Simulation summary

DFT (PBE) predicts that Li2TeO3 (Cc) ((100) in-plane biaxial strain of -0.5%) (remark: doubtful) has a reciprocal of the direction-averaged inverse hole effective mass of 2.011 m_e.
DFT (PBEsol) predicts that PtCuMo6 (Pm-3) has an E_f of 0.00 eV per atom.
DFT (PBE) gives Zn2CaSb2 (P-3m1) an E_f of -0.45 eV per atom.
PET-OMat-S (machine-learned potential) predicts that NiCo4V3Si4 (Pm) has a wavenumber of the lowest-lying optical phonon at the Brillouin zone centre (negative if imaginary) of 121.1 cm-1.
DFT (PBEsol) predicts that Bi (P4/nmm) has a V/N of 33.3 A^3/atom. In the lab, Bi (R-3m) shows a volume of 35.39 Å³/atom (diffraction).
WC predicts that ordered CdS0.5Se0.5 (C2/m) ((100) in-plane biaxial strain of +0.75%) has a N(E) within ~0.2 eV of E_F of 0.065 states/eV per atom, an E(ε) − E(0) of 0.744 meV/atom and a mean in-plane stress σ_∥ (positive = tensile) of 0.821 GPa.
optB88-vdW gives Zn5Se4Te (Imm2) a reciprocal of the direction-averaged inverse hole effective mass of 0.224 m_e, an arithmetic mean of the Voigt and Reuss shear moduli of 24.36 GPa, a Young's modulus (Voigt–Reuss–Hill average) of 63.55 GPa, a VRH Poisson's ratio of 0.304 and a polycrystalline longitudinal sound velocity of 4.112 km/s.
PET-OMat-S (machine-learned potential) predicts that Ni2PAsS2 (P21) (+2% biaxial strain in the (001) plane, other dimensions held) has an E(ε) − E(0) of 8.637 meV/atom and a mean in-plane stress σ_∥ (positive = tensile) of 4.446 GPa.
DFT (PBE) predicts that ordered PbS0.5Se0.5 (P4/mmm) ((001) in-plane biaxial strain of -2.4%) has an E(ε) − E(0) of 14.85 meV/atom and a mean in-plane stress σ_∥ (positive = tensile) of -3.659 GPa.
r2SCAN+rVV10 gives Cr2OSeI2 (Pmm2) an E_f of -0.97 eV per atom.
DFT (r2SCAN) gives Zn5HgTe6 (Cm) a lattice parameter a of 7.575 Å, a cell length b of 13.12 Å, a length of lattice vector c of 7.577 Å, a mass per unit volume of 6.046 g/cm^3, a mean nearest-neighbor separation of 2.657 Å and an angle between the a and c axes of the conventional cell of 109.4 °.
DFT (PBEsol) predicts that Sn2Cd3Pt3 (Pm) has a V/N of 19.2 A^3/atom.
DFT-LDA gives CdKSb (P4/nmm) ((001) in-plane biaxial strain of -1%) a V/N of 29.1 A^3/atom.
DFT-LDA predicts that ZrCoH3 (Cmcm) (ferromagnetic) has a N(E) within ~0.2 eV of E_F of 0.506 states/eV per atom.
vdW-DF-cx predicts that NbLi5O5 (C2/m) (remark: doubtful) has a CBM effective mass of 1.03 m_e.
DFT (PBE) predicts that L10 FeNi (P4/mmm) has a V/N of 11.4 A^3/atom. Measurements on it find a volume of 11.49 Å³/atom (diffraction).
HSE06@PBE gives TaAlBa2O6 (P4/mmm) a computed E_gap of 2.81 eV.
PET-OMAD-S (machine-learned potential) predicts that GeS2 (P42/nmc) (remark: doubtful: it includes the strain energy of another functional's geometry) has an E_f of -0.31 eV per atom. Experiment gives GeS2 (phase not stated) a formation enthalpy of -125.4 kJ/mol (298 K).
DFT (PBE) gives ordered TaGa0.5Al0.5 (Pmmm) a N(E) within ~0.2 eV of E_F of 0.388 states/eV per atom and an average electron speed at the Fermi level of 5.758 10⁵ m/s.
MACE-MPA-0 (machine-learned potential) gives TiCrSiN (R3m) a K_0 of 142 GPa.
PET-OMat-S (machine-learned potential) predicts that PbAu2S3 (Cc) (uniaxially strained by +1% along [010], zero transverse strain) (remark: doubtful) has an E(ε) − E(0) of 0.112 meV/atom and an applied uniaxial stress (σ > 0 for tension) of 0.116 GPa.
DFT (PBEsol) gives ordered Sn0.5Ge1.5SiN4 (Pm) ((001) in-plane biaxial strain of -1.6%) a computed E_gap of 2.18 eV.
DFT (PBE) predicts that ordered Sc0.6In0.4N (C2/m) (uniaxially strained by +0.5% along [001]) has a computed E_gap of 1.18 eV.
PET-OMat-S (machine-learned potential) gives antiperovskite Fe3GaN (Pm-3m) a V/N of 10.3 A^3/atom.
DFT (PBEsol) predicts that NiCoPt2 (Cmmm) has a total magnetic moment per atom of 0.83 μ_B/atom.
SevenNet-0+D3(BJ) (machine-learned potential) gives PtSnHfSe6 (P3m1) (uniaxially strained by +1% along [1-100]) a V/N of 23.5 A^3/atom.
PET-OMat-S (machine-learned potential) predicts that Mn2Co4GeSb (R-3m) (-1% biaxial strain in the (0001) plane) has a V/N of 12.5 A^3/atom.
TPSS predicts that ordered SrGa1.5Al2.5 (P2) (uniaxially strained by -1.2% along [001]) has a N(E) within ~0.2 eV of E_F of 0.226 states/eV per atom.
DFT (PBE) predicts that HfZr3S8 (I-42m) (at 0.5 GPa) has a reciprocal of the direction-averaged inverse hole effective mass of 0.462 m_e.
DFT-LDA predicts that AgVTe2 (R-3m) (on the lattice of AgSbTe2) has a N(E) within ~0.2 eV of E_F of 1.153 states/eV per atom, an average electron speed at the Fermi level of 1.509 10⁵ m/s, a spin polarization around the Fermi energy of 85.70 % and a maximum local spin moment of 2.733 μ_B.
PBEsol0 gives Ti2SrPbO6 (P4mm) a computed minimum direct band gap of 4.601 eV.
DFT (PBEsol) predicts that Rh (Fm-3m) has a N(E) within ~0.2 eV of E_F of 1.267 states/eV per atom, an average electron speed at the Fermi level of 6.208 10⁵ m/s, an arithmetic mean of the Voigt and Reuss shear moduli of 176.1 GPa, a Young's modulus (Voigt–Reuss–Hill average) of 441.3 GPa, a stiffness matrix element C44 of 213.9 GPa and a speed of sound (shear waves, polycrystal) of 3.735 km/s. Experimentally, Rh (Fm-3m) has a shear modulus of 150 GPa (fcc, 293 K), a Young's modulus of 370 GPa, a C44 of 184 GPa (single crystal) and a transverse speed of sound of 3470 m/s.